Computed values

| crystal | symmetry | case | theory | remark | result | experiment |
|---|---|---|---|---|---|---|
| monoclinic KH2N | P21/m, monoclinic | neutral vacancy on the hydrogen sublattice, pure-element reservoirs, 32-atom supercell | PBE | - | formation energy 2.34 eV | - |
| monoclinic Be2Si2AsP3 | Pm, monoclinic | - | SevenNet-l3i5 (machine-learned potential) | - | Hill shear modulus 43.64 GPa; VRH Young's modulus 110.3 GPa; max. Γ phonon freq. (computed cell) 615.1 cm⁻¹; enthalpy of mixing ΔH_mix from the R3m end members BeSiP2 and BeSiAs2 14.21 meV per atom | - |
| hcp Ru | P63/mmc | (0001) surface, 12.9 Å film | PBEsol | - | WF 5.25 eV | work function 5.51 eV ((0001) face) |
| NaI | Fm-3m | Li substituting for Na, 1 in 16 | PW91 | - | theoretical largest energy gap near the Fermi level 3.748 eV; theoretical occupied-unoccupied gap 3.748 eV | undoped NaI (Fm-3m): band gap 5.8 eV |
| hexagonal WSiC2 | P63mc, hexagonal | substitutional indium impurity at the silicon site, site fraction 1/8 | r2SCAN+D3(BJ)-ATM+SOC | doubtful: it includes the strain energy of another functional's geometry | substitution energy 2.29 eV | - |
| monoclinic indium germanate(110) surface | - | 16.0 Å thick film | optB88-vdW | - | VBM depth below vacuum 7.71 eV | - |
| ZrO2 | P42/nmc | (100) surface, 3.6 Å film | vdW-DF-cx | doubtful: it includes the strain energy of another functional's geometry | surface energy 1.12 J m⁻² | ZrO2 (tetragonal, P42/nmc): mean surface energy 0.9 J/m² (nanostructure, surface enthalpy, nanocrystalline samples, area from XRD crystallite size, oxide melt solution calorimetry) |
| monoclinic GaInPAs(010) surface | Pm, monoclinic | 10.2 Å thick film | PBEsol | - | surface energy 0.65 J m⁻² | - |
| orthorhombic Pb4Pt(001) surface | Ccce, orthorhombic | 10.0 Å thick film | PBE | doubtful: it includes the strain energy of another functional's geometry | surface energy 0.48 J m⁻² | - |
| monoclinic AlIn4N5 | C2/m, monoclinic | - | PBEsol | - | formation enthalpy -0.08 eV/atom | - |
| RbNaHI | P4mm | (110) surface, 12.3 Å film | HSE06@PBE | - | theoretical E_gap 4.10 eV | - |
| rhombohedral Sr2N (strontium subnitride) | R-3m, rhombohedral | (11-20) slab, 7.6 Å thick film | PET-MAD-S 1.6 (machine-learned potential) | - | surface energy 0.56 J m⁻² | - |
| TaMoN2 | P-3m1 | - | SevenNet-0 (machine-learned potential) | - | bulk modulus 365 GPa | - |
| monoclinic GaAlW2B2 | C2, monoclinic | substitutional zinc impurity at the aluminum site, site fraction 1/5 | r2SCAN+SOC | doubtful: it includes the strain energy of another functional's geometry | substitution energy 0.45 eV | - |
| rhombohedral BiNbLi2O6 | R3, rhombohedral | - | HSE06 | doubtful | theoretical largest energy gap near the Fermi level 2.913 eV | - |
| tetragonal HgAg2SiTe4(100) surface | I-42m, tetragonal | 12.4 Å thick film | LDA | - | E_vac − E_CBM 4.71 eV | - |
| HfNiSi | F-43m | (110) surface, 6.1 Å film | PBEsol | - | WF 4.16 eV | - |
| monoclinic Mo3WS5Se3 | Pm, monoclinic | substitutional rhenium impurity at the molybdenum site (next to 5 S and 1 Se), site fraction 1/6 | r2SCAN+D3(BJ) | - | length of lattice vector a 5.573 angstrom; b lattice parameter 3.226 angstrom; c 12.62 angstrom; mean dopant-site bond length (CN = 6) 2.408 angstrom; per-atom volume change ΔV/V0 -0.075 % | - |
| Hg2SSe | Cm | (010) surface, 6.4 Å film | PET-OMat-S (machine-learned potential) | - | surface energy 0.12 J m⁻² | - |
| Sn2S2SeTe | P3m1 | I substituting for Te, under +1% of biaxial strain in the (0001) plane (on the ordered crystal's own axes), 1 in 4 | PBE+D3(BJ) | - | substitution energy -0.88 eV | - |
| wurtzite aluminum nitride(10-10) surface | P63mc, hexagonal | 16.2 Å thick film | r2SCAN | - | E_vac − E_CBM 2.53 eV | AlN (wurtzite, P63mc): electron affinity 1.9 eV (298 K) |
| TiNbGe4 | F222 | (110) surface, 6.5 Å film | r2SCAN | - | WF 4.52 eV | - |
| tetragonal Co2CaAs2 | I4/mmm, tetragonal | - | MACE-MPA-0 (machine-learned potential) | - | average volume per atom 16.6 Å3/atom | - |
| trigonal AlGa2As3(11-20) surface | P3m1, trigonal | 4.0 Å thick film | r2SCAN+D3(BJ) | - | theoretical E_gap 1.98 eV | - |
| tetragonal NbO2 (niobium dioxide) | I41/a, tetragonal | neutral vacancy on the oxygen sublattice (site 1 of 2), supercell of 24 atoms | PBEsol | - | average displacement of first-nearest-neighbor atoms away from the defect site -0.048 angstrom; maximum displacement of a host atom from its unrelaxed position 0.248 angstrom | - |
| trigonal HgCd2SeTe2 | P3m1, trigonal | neutral vacancy on the selenium sublattice, supercell of 24 atoms | r2SCAN | - | average displacement of first-nearest-neighbor atoms away from the defect site -0.048 angstrom; maximum displacement of a host atom from its unrelaxed position 0.790 angstrom | - |
| tetragonal ZrHfN2(001) surface | I41/amd, tetragonal | 4.6 Å thick film | PBEsol | doubtful: it includes the strain energy of another functional's geometry | surface energy 1.77 J m⁻² | - |
| CuSbPCl | P3m1 | sheet, 4 layers | SevenNet-0+D3(BJ) (machine-learned potential) | - | energy of cleavage 0.62 J m⁻² | - |
| m-hafnium oxide | - | - | PBEsol | - | theoretical minimum direct band gap 3.874 eV | smallest direct gap 5.61 eV (monoclinic, powder, 300 K, diffuse reflectance) |
| BiSbSe3 | - | sheet | r2SCAN | - | theoretical E_gap 0.95 eV | - |
| beta-gallium selenide | P63/mmc, hexagonal | ultrathin sheet, layer count 1 | PBE+D3(BJ) | - | theoretical E_gap 2.04 eV | GaSe (P63/mmc): band gap 2.3 eV (film, 3 layers, 77 K, scanning tunnelling spectroscopy) |
| α-gallium oxide(0001) surface | - | 4.5 Å thick film | HSE06@PBE | - | E_vac − E_CBM 3.34 eV | Ga2O3 (β): electron affinity 4 eV (bulk) |